compound  symmetry  case  method  remark  result  observed
Na$_5$Li(O$_2$)$_3$  P$\bar{6}$2m, #189  -  DFT (r2SCAN)  -  bulk modulus 53 GPa; shear modulus 28 GPa; Young's modulus 71 GPa  -
V$_9$O$_{10}$  P$\bar{1}$, #2  -  r2SCAN+U  -  largest atomic moment 2.15 μB; magnetisation 0.00 T; lead of parallel spins over the best other order -233 meV per magnetic atom  -
PuO$_2$(OH)$_2$·H$_2$O  P1, #1  -  r2SCAN+rVV10  the magnetic order is undecided  largest atomic moment 1.65 μB; magnetisation 0.20 T; lead of parallel spins over the best other order 0.0 meV per magnetic atom  -
CsCrTe$_2$  P6$_3$/mmc, #194  -  DFT (r2SCAN)  -  largest atomic moment 3.30 μB; magnetisation 0.00 T; lead of parallel spins over the best other order -1 meV per magnetic atom  -
rubidium zirconate (Rb$_2$ZrO$_3$)  P$\bar{6}$2m, #189  -  r2SCAN+rVV10  -  energy of formation -2.6 eV per atom  -
NaBaBi  P$\bar{6}$2m, #189  -  r2SCAN+rVV10  -  shear modulus 19 GPa; Young's modulus 46 GPa  -
Na4FeO5  P4/n  -  r2SCAN+U  -  volume 12 Å³ per atom  -
CsKCa2F6  Fm-3m  no spin  DFT (r2SCAN)  -  bulk modulus 55 GPa  -
EuAgAs  P6$_3$/mmc, #194  -  DFT (r2SCAN)  -  largest atomic moment 6.88 μB; magnetisation 1.15 T; size of the spin polarisation at Fermi level 100 %; lead of parallel spins over the best other order 7 meV per magnetic atom  saturation moment per atom = 2.217 μB (single crystal, in a saturating field, in the basal plane, 2 K, dc magnetization at 9 T)
Li6Fe3Sc5S14  P3m1  -  DFT (r2SCAN)  -  energy of formation -1.6 eV per atom  -
Y$_2$Ni$_2$Al  Immm, #71  -  DFT (r2SCAN)  -  net moment 0.0 μB per atom  -
BaCu$_2$O$_3$  Fddd, #70  -  DFT (r2SCAN)  -  largest atomic moment 0.56 μB; magnetisation 0.00 T; lead of parallel spins over the best other order -52.4 meV per magnetic atom  -